Simulation summary

At the hybrid DFT (HSE06) level, LuZr2NbO8 [I-4] shows a V/N of 11.5 A^3/atom.
According to HSE06+D3(BJ), S6 Sn3 Te2 Ti1 [P3m1] has a V/N of 22.7 A^3/atom.
At the EAM (force field) level, Ti2CuAl3 [R-3m] (+1.5% biaxial strain in the (11-20) plane) (remark: doubtful: it relaxed to a cell whose proportions differ from the given one's by over 8%) shows a V/N of 16.5 A^3/atom.
At the hybrid DFT (HSE06) level, As1 Fe3 Pt3 Sb2 [P-6] shows a V/N of 17.6 A^3/atom.
According to PET-MAD-S 1.6 (machine-learned potential), K2NiF4-type rubidium tetrafluorozincate [I4/mmm] has a V/N of 16.6 A^3/atom.
According to DFT (r2SCAN), brownmillerite Sr2In2O5 [Ima2] (uniaxial strain ε = +1% along [001]) has a V/N of 15.7 A^3/atom. Experiment gives unstrained Sr2In2O5 (Ima2) a volume of 15.46 Å³/atom (diffraction).
At the PET-OMAD-S (machine-learned potential) level, Ba2 Nb2 O7 [C2/m] shows a V/N of 20.1 A^3/atom.
At the DFT (r2SCAN) level, ordered AlAs0.5Sb0.5 [P-4m2] (+1.2% isotropic strain within the (001) plane) shows a V/N of 26.4 A^3/atom.
According to DFT (r2SCAN), Cd2 Mg2 Se5 Te1 Zn2 [Pm] has a V/N of 27.0 A^3/atom.
At the MS-B86bl level, SnSi7 [P3m1] (+2.4% biaxial strain in the (0001) plane) shows a V/N of 22.9 A^3/atom.
According to r2SCAN+D4, ordered In0.5Ga0.5P0.5As0.5 [Pmm2] has a V/N of 23.9 A^3/atom.
At the PET-OMat-S (machine-learned potential) level, C49 hafnium disilicide shows a V/N of 16.4 A^3/atom. Experiment gives it a volume of 16.23 Å³/atom (diffraction).